With optB88-vdW, we obtain for Fe3CoMnNi in P4mm (+1.2% shear strain between [001] and [110]) (remark: doubtful) a net magnetic moment μ of 0.9 μB per atom.
Calculations on AlGa2InTe4 in #156 with PBE+D3(BJ) yield a cell volume per atom of 31 Å³/atom.
Calculations on MoN4Zr3 in #65 (-0.75% uniaxial strain parallel to [010]) with PET-OMAD-S (machine-learned potential) yield an energy difference ΔE with respect to the unstrained lattice of 0.997 meV atom⁻¹ and a σ (uniaxial, tension positive) of -3.954 GPa.
With r²SCAN+D3(BJ), we obtain for cadmium tin diarsenide (CdSnAs2) in #166 a bulk elastic modulus of 76 GPa.
Calculations on C2N3Nb3Ta2 in #38 (+1% (001) biaxial strain) with r²SCAN yield a longest center-to-vertex distance in the N coordination polyhedron of 2.295 angstrom and an out-of-plane strain ε_⊥ for the (001) orientation of -0.573 %.
With GGA-PBE, we obtain for BaHfO6SrTi in #216 (external pressure of 20 GPa) a calculated minimum direct band gap of 2.705 eV.
Experimentally, unstrained SnTe (rock salt) has a band gap of 0.18 eV (300 K, direct). Calculations on tin monotelluride (SnTe) in #166 (lattice parameters set to GeTe values) with HSEsol yield a calculated bandgap energy of 0.0 eV.
Calculations on Hf2N5Nb2Ru in #160 with GGA-PBEsol (remark: doubtful) yield a D(E) averaged from about 0.2 eV below to about 0.2 eV above E_F of 0.264 states/eV per atom.
In the lab, CrN (Fm-3m) shows an ordered moment of 2.4 μB (for Cr, in the orthorhombic phase below the Néel point, by neutron diffraction). With DFT-LDA, we obtain for rock-salt CrN in Fm-3m (remark: not the ground state) a D(E) averaged from about 0.2 eV below to about 0.2 eV above E_F of 0.928 states/eV per atom, an average electron speed at the Fermi level of 3.161 10⁵ m/s, a degree of spin polarisation around E_F of 22.67 % and a maximum site-projected spin moment of 1.316 μB.
With TPSS, we obtain for LuO7Si2Y in #5 a calculated bandgap energy of 5.1 eV.
With DFT-LDA, we obtain for KLaHfNbO6 in F-43m a D(E) averaged from about 0.2 eV below to about 0.2 eV above E_F of 0.259 states/eV per atom.
With LAK, we obtain for Nb7Ti in #10 (lattice parameters set to TiMo7 values) a D(E) averaged from about 0.2 eV below to about 0.2 eV above E_F of 1.211 states/eV per atom.
With GGA-PBEsol, we obtain for Co3GeNiSi in #156 a cell volume per atom of 11 Å³/atom.
With HSEsol, we obtain for As5GaIn5P in #156 a calculated minimum direct band gap of 0.250 eV.
Calculations on W4Mo in C2/m (+1.6% biaxial strain in the (100) plane) with GGA-PBEsol yield a cell length a of 12.82 angstrom, a lattice parameter b of 4.521 angstrom, a c-axis lattice parameter of 2.780 angstrom, a density ρ of 17.31 g/cc, an average nearest-neighbor distance of 2.699 angstrom and a shortest Mo–X distance (X in the first shell) of 2.698 angstrom.
With GGA-PBEsol, we obtain for C2TaTi in #166 an E_f of -0.8 eV per atom.
With DFT-LDA, we obtain for PbNbCSn in R3m a D(E) averaged from about 0.2 eV below to about 0.2 eV above E_F of 0.535 states/eV per atom and an average electron speed at the Fermi level of 6.320 10⁵ m/s.
Calculations on BaCaO6Ru2 in #121 with HSE yield a net magnetic moment μ of 0.4 μB per atom.
Calculations on AgCo2Cu2 in #12 with WC yield a D(E) averaged from about 0.2 eV below to about 0.2 eV above E_F of 0.945 states/eV per atom, a degree of spin polarisation around E_F of -66.30 % and a maximum site-projected spin moment of 1.649 μB.
With PBE+D3(BJ), we obtain for MoS4Zr in #187 (-1.5% uniaxial strain parallel to [11-20]) (remark: doubtful) a D(E) averaged from about 0.2 eV below to about 0.2 eV above E_F of 0.154 states/eV per atom.
Calculations on Co5GaLa in #194 with GGA-PBE yield an E_f of -0.1 eV per atom.
With PET-OMat-S (machine-learned potential), we obtain for Mn2Co2N in Cmmm (+1.5% uniaxial strain along [100]) a cell volume per atom of 10 Å³/atom.
With GGA-PBEsol, we obtain for CMoN2Nb2 in #156 a bulk elastic modulus of 316 GPa.
Calculations on AlAs3GaIn in #156 with GGA-PBEsol (remark: without LO-TO splitting) yield a highest phonon wavenumber at q = 0 (without LO–TO splitting) of 359 cm⁻¹.
With PET-MAD-S 1.6 (machine-learned potential), we obtain for C5MoNb2Ta2 in #166 (+3% (0001) biaxial strain) an energy difference ΔE with respect to the unstrained lattice of 24.04 meV atom⁻¹ and an average of the two in-plane principal stresses (tension taken as positive) of 12.76 GPa.
With PBE+D3, we obtain for Al4PSb3 in #215 (+1% uniaxial strain parallel to [111]) a m_e* of 0.21 mₑ.
With GGA-PBEsol, we obtain for gallium(III) antimonide (GaSb) in #123 (lattice parameters set to AlSb values) a lowest q = 0 optical phonon frequency ν_opt (minus sign if imaginary) of 91.10 cm⁻¹.
Calculations on CoNiSi4 in C2/m (-0.75% biaxial strain in the (001) plane) with SevenNet-l3i5 (machine-learned potential) yield an energy difference ΔE with respect to the unstrained lattice of 0.668 meV atom⁻¹ and an average of the two in-plane principal stresses (tension taken as positive) of -1.082 GPa.
With r²SCAN+D3(BJ), we obtain for Cs2CdF2Cl2 in P4/mmm a density ρ of 4.091 g/cc, an average nearest-neighbor distance of 2.631 angstrom, a cell length a of 4.733 angstrom, a c-axis lattice parameter of 8.828 angstrom and a Cs-site bond length averaged over the 8 nearest neighbours of 3.254 angstrom.
With GGA-PBEsol, we obtain for FPSnZn in #123 a calculated bandgap energy of 0.0 eV.
With mBJ, we obtain for Pb2SSe in C2/m (remark: doubtful) a m_e* of 0.20 mₑ.
With GGA-PBE, we obtain for HfN3VZr in #156 (remark: doubtful) an E_f of -1.4 eV per atom.